First-principles data

- TaNbMoP3 in R3: TM density of states within about 0.2 eV of the Fermi level 0.415 states/eV per atom
- LuGeNO2 in Imma: DFT-PBEsol mean electron effective mass 0.79 m_e
- LiBaN in P4_2/mmc: DFT (LDA) (remark: without LO-TO splitting) highest zone-center phonon frequency 581 cm-1
- LiTaPtCd in F-43m: rSCAN mean electron effective mass 1.62 m_e
- Ca8AgPd3 in P422: hybrid DFT (HSE06) volume 29.2 Å³/atom
- Ba2SnBiO6 in Fm-3m: hybrid DFT (HSE06) (remark: doubtful: it includes the strain energy of another functional's geometry) formation energy -2.02 eV/atom
- Cs2MgI3Br in Immm: PET-OMAD-S (machine-learned potential) volume 41.6 Å³/atom
- Y2AsPSe8 in C2: PBE0 theoretical band gap 1.89 eV
- SrNbSbO6 in P312: DFT (r2SCAN) (remark: doubtful: the cell and its end members may not have kept one structure) energy of mixing from SrSb2O6 and SrNb2O6 in the P-31m structure 41.78 meV/atom
- CuAgSb in P4/nmm: DFT (r2SCAN) formation energy 0.12 eV/atom
- Ba3P2O2Se6 in P-3m1: hybrid DFT (HSE06) theoretical band gap 1.96 eV
- ordered In0.25Al0.75P0.25As0.75 in Pmm2, -1% strain applied along the [010] axis: DFT (r2SCAN) lowest optical phonon at the zone centre (negative if imaginary) 61.55 cm⁻¹, mean electronic relative permittivity 8.683, long-wavelength refractive index (mean over directions) 2.947
- ZrSeTe in C2/m, +0.8% strain applied along the [100] axis: r2SCAN+rVV10 longest distance from Se to its first shell of neighbours 2.689 Å, mean transverse strain -0.158 %
- Mo2AlRh in Cmmm: DFT (r2SCAN) density 9.050 g/cm³, mean distance to the nearest neighbour 2.541 Å, lattice constant a 5.081 Å, lattice constant b 8.558 Å, lattice constant c 2.716 Å, mean distance from the Al site to its 12 nearest neighbours 2.766 Å
- SrSi2 in P6_3/mmc: WC (remark: doubtful: it includes the strain energy of another functional's geometry) energy relative to the I41/amd structure 38.01 meV/atom
- BaAl2Ge2 in Fmmm: DFT-PBEsol lattice constant a 6.004 Å, lattice constant b 6.008 Å, lattice constant c 12.47 Å, density 4.968 g/cm³, mean distance to the nearest neighbour 2.759 Å, mean distance from Al to its 4 nearest neighbours 2.596 Å
- Rh3AuZn2 in P4/mmm: PET-OMAD-S (machine-learned potential) volume 13.8 Å³/atom
- CaPd3ZnAl in P2/m, on the lattice of CaNi3ZnAl: DFT (r2SCAN) lowest optical phonon at the zone centre (negative if imaginary) 52.74 cm⁻¹
- Ga3AsP2 in Cmc21: DFT (r2SCAN) (remark: without LO-TO splitting) highest zone-center phonon frequency 376 cm-1
- In6GaSbAs6 in R3m: r2SCAN+D3(BJ)-ATM volume 28.2 Å³/atom
- YAP (YAlO3), at p = 6 GPa: DFT (LDA) volume 9.6 Å³/atom; vs measured: YAlO3 (P63/mmc) at ambient pressure: volume = 12.34 Å³/atom (diffraction)
- InAl4P3As2 in I-4m2: DFT (r2SCAN) formation energy -0.63 eV/atom
- KAgSnCl6 in P312: PET-OMat-S (machine-learned potential) bulk modulus 13 GPa
- In3Ga4P6As in R3m, -3% equibiaxial strain in (0001): hybrid DFT (HSE06) strain normal to the (0001) plane 1.537 %
- AgGa2Zn5 in I4/mmm: DFT (r2SCAN) formation energy 0.06 eV/atom
- rock-salt PbTe in Fm-3m, +1.2% uniaxial strain along [111]: SevenNet-0 (machine-learned potential) lowest optical phonon at the zone centre (negative if imaginary) 45.63 cm⁻¹
- Sr2P2O7 in C2/m: HSE06+BSE binding energy of the lowest direct exciton 0.962 eV, energy of the lowest bright exciton 6.035 eV, refractive index at 589 nm with excitons 1.701
- MoVP in P-62m, with the lattice vectors of NbVP: PBEsol+SOC density of states within about 0.2 eV of the Fermi level 0.906 states/eV per atom
- GeO2 in Ima2, -1% strain applied along the [100] axis: DFT (r2SCAN) (remark: without LO-TO splitting) highest zone-center phonon frequency 1007 cm-1; vs measured: unstrained GeO2 (rutile-type, P42/mnm): highest zone-centre phonon = 873 cm⁻¹ (300 K, micro-Raman spectroscopy)
- Cd2HgSeTe2 in Imm2: hybrid DFT (HSE06) theoretical smallest direct gap 0.853 eV
- GeBi2Te4 in R-3m, with the lattice vectors of SnBi2Te4: DFT (LDA) (remark: without LO-TO splitting) highest zone-center phonon frequency 145 cm-1; vs measured: unstrained GeBi2Te4 (R-3m): highest zone-centre phonon = 159.8 cm⁻¹ (single crystal, 4 K, Raman scattering)
- CdAl2O4 in P-42m, on the lattice of CdGa2O4: HSEsol theoretical smallest direct gap 3.722 eV